Computed values

crystal; symmetry; system; experimental value; functional; result
CsMnI3; P63/mmc; -2.4% biaxial strain in the (0001) plane; unstrained CsMnI3 (P63/mmc): a = 8.19, c = 6.958 Å (diffraction); r²SCAN; "a-axis lattice constant 8.085 angstrom; unit-cell edge length c 6.997 angstrom; ρ 4.767 g/cm3; average nearest-neighbor distance 3.127 angstrom; shortest Cs–X distance (X in the first shell) 4.043 angstrom; maximum first-shell Cs–neighbour separation r_max 4.219 angstrom"
TaRuS4; P21/c; at 5 GPa; -; LDA; D(E) averaged from about 0.4 eV below to about 0.4 eV above EF 0.492 states/eV per atom